First-principles data

Hf4Mo2BN (P-3m1) | PBE | theoretical density: 12.04 g cm⁻³ | average distance from each atom to its closest neighbor: 2.460 Å | unit cell dimension a: 3.194 Å | lattice constant c: 14.53 Å | Hf-site bond length averaged over the 3 nearest neighbours: 2.318 Å
CsRbClI (R3m) | PBE | theoretical density: 3.284 g cm⁻³ | average distance from each atom to its closest neighbor: 3.546 Å | unit cell dimension a: 5.117 Å | lattice constant c: 25.47 Å | Rb-site bond length averaged over the 6 nearest neighbours: 3.580 Å
Al (Fm-3m) | LDA | theoretical density: 2.836 g cm⁻³ | average distance from each atom to its closest neighbor: 2.817 Å | unit cell dimension a: 3.983 Å | Al-site bond length averaged over the 12 nearest neighbours: 2.817 Å [experimental value: density 2.71 g/cm³ (fcc), a = 4.05 Å (fcc)]
rock salt silver iodide | PBEsol | theoretical density: 7.225 g cm⁻³ | average distance from each atom to its closest neighbor: 2.999 Å | unit cell dimension a: 5.999 Å | I-site bond length averaged over the 6 nearest neighbours: 2.999 Å [experimental value: AgI (cubic): density 5.67 g/cm³]
LiCuCo2O4 (C2/m) | PBEsol | theoretical density: 5.401 g cm⁻³ | average distance from each atom to its closest neighbor: 1.829 Å | unit cell dimension a: 11.24 Å | lattice parameter b: 2.841 Å | lattice constant c: 4.944 Å | cell angle beta (conventional cell): 100.6 degrees
rock salt zirconium nitride (Fm-3m) | PBE | theoretical density: 7.255 g cm⁻³ | unit cell dimension a: 4.584 Å [experimental value: density 7.3 g/cm³ (cubic, 293 K), a = 4.56 Å (cubic, 298 K)]
Sc2Ni2SnSe (R3m) | PBEsol | theoretical density: 6.413 g cm⁻³ | average distance from each atom to its closest neighbor: 2.528 Å | unit cell dimension a: 4.209 Å | lattice constant c: 20.51 Å | Se-site bond length averaged over the 4 nearest neighbours: 2.555 Å
Pb2NbHfO6 (P4/mmm) | PBE (remark: doubtful) | theoretical density: 9.249 g cm⁻³ | lattice constant c: 8.249 Å | Hf-site bond length averaged over the 6 nearest neighbours: 2.078 Å
V3S2 (R32) | PBE | theoretical density: 5.013 g cm⁻³ | average distance from each atom to its closest neighbor: 2.285 Å | unit cell dimension a: 5.177 Å | lattice constant c: 9.289 Å | V-site bond length averaged over the 8 nearest neighbours: 2.650 Å
Mg2CoAg (P4/mmm) | PBEsol | theoretical density: 5.803 g cm⁻³ | average distance from each atom to its closest neighbor: 2.666 Å | unit cell dimension a: 3.100 Å | lattice constant c: 6.416 Å | Mg-site bond length averaged over the 13 nearest neighbours: 2.846 Å
Sr2GaNbO6 (Fm-3m) | PBEsol | theoretical density: 5.895 g cm⁻³ | average distance from each atom to its closest neighbor: 2.132 Å | unit cell dimension a: 7.878 Å | Nb-site bond length averaged over the 6 nearest neighbours: 1.970 Å
Y4Pd4GaBi (P4/m) | PBE | theoretical density: 7.909 g cm⁻³ | average distance from each atom to its closest neighbor: 2.847 Å
hexagonal tungsten disilicide (P6_422) | PBE | theoretical density: 9.758 g cm⁻³ | average distance from each atom to its closest neighbor: 2.579 Å | unit cell dimension a: 4.614 Å | lattice constant c: 6.646 Å | W-site bond length averaged over the 10 nearest neighbours: 2.635 Å [experimental value: density 10.12 g/cm³ (CrSi2 type (C40), X-ray density), a = 4.614, c = 6.414 Å (CrSi2 type, hexagonal, 300 K)]
FeMnSSe (R3m) | PBEsol | theoretical density: 6.406 g cm⁻³ | average distance from each atom to its closest neighbor: 2.337 Å | unit cell dimension a: 3.482 Å | lattice constant c: 16.42 Å | Fe-site bond length averaged over the 6 nearest neighbours: 2.403 Å
manganese metavanadate (C2/m), P = 4 GPa | PBE | theoretical density: 4.252 g cm⁻³ | average distance from each atom to its closest neighbor: 1.767 Å | minimum first-shell distance around V: 1.704 Å | longest V bond length in the first coordination shell: 2.123 Å | relative volume change: -19.63 %
La2RuAl8 (P4/mmm) | PBE | theoretical density: 4.382 g cm⁻³ | average distance from each atom to its closest neighbor: 2.864 Å | unit cell dimension a: 4.397 Å | lattice constant c: 11.65 Å | Ru-site bond length averaged over the 8 nearest neighbours: 2.568 Å
NiAs-type chromium antimonide | PBEsol | theoretical density: 7.469 g cm⁻³ | average distance from each atom to its closest neighbor: 2.691 Å | unit cell dimension a: 3.946 Å | lattice constant c: 5.729 Å | Sb-site bond length averaged over the 6 nearest neighbours: 2.691 Å [experimental value: density 7.11 g/cm³ (hexagonal, 298 K), a = 4.117, c = 5.453 Å (single crystal, 250 K, single-crystal X-ray diffraction)]
Ba2LaAg5Te6 (C2/m) | PBEsol | theoretical density: 6.894 g cm⁻³ | average distance from each atom to its closest neighbor: 2.877 Å | unit cell dimension a: 15.01 Å | lattice parameter b: 4.646 Å | lattice constant c: 11.87 Å | cell angle beta (conventional cell): 90.71 degrees
Sn2TiS5Se (P3m1) | rev-vdW-DF2 | theoretical density: 4.351 g cm⁻³ | average distance from each atom to its closest neighbor: 2.557 Å | unit cell dimension a: 3.630 Å | lattice constant c: 17.55 Å | Ti-site bond length averaged over the 6 nearest neighbours: 2.478 Å
PbGe7 (Pmm2) | r²SCAN | theoretical density: 5.976 g cm⁻³ | average distance from each atom to its closest neighbor: 2.492 Å | unit cell dimension a: 4.109 Å | lattice parameter b: 8.258 Å | lattice constant c: 5.859 Å | Pb-site bond length averaged over the 4 nearest neighbours: 2.678 Å
NiTaN2 (P-6m2) | PBE | theoretical density: 10.81 g cm⁻³ | average distance from each atom to its closest neighbor: 2.162 Å | unit cell dimension a: 2.966 Å | lattice constant c: 5.395 Å | Ni-site bond length averaged over the 6 nearest neighbours: 2.218 Å
niobium arsenide (I4_1md) | PBEsol | theoretical density: 8.118 g cm⁻³ | average distance from each atom to its closest neighbor: 2.604 Å | unit cell dimension a: 3.440 Å | lattice constant c: 11.60 Å | As-site bond length averaged over the 6 nearest neighbours: 2.608 Å [experimental value: density 7.93 g/cm³ (tetragonal), a = 3.45, c = 11.671 Å (single crystal, 295 K, single-crystal X-ray diffraction)]
ordered K0.5Li0.5BiO3 (R32) | PBEsol | theoretical density: 6.822 g cm⁻³ | average distance from each atom to its closest neighbor: 2.157 Å | unit cell dimension a: 5.753 Å | lattice constant c: 14.27 Å | Bi-site bond length averaged over the 6 nearest neighbours: 2.124 Å
V6CoNi (Pm-3), uniaxial strain ε = +3% along [001] | PBEsol | theoretical density: 7.104 g cm⁻³ | average distance from each atom to its closest neighbor: 2.366 Å | minimum first-shell distance around Ni: 2.559 Å | longest Ni bond length in the first coordination shell: 2.630 Å | mean transverse normal strain: -0.658 %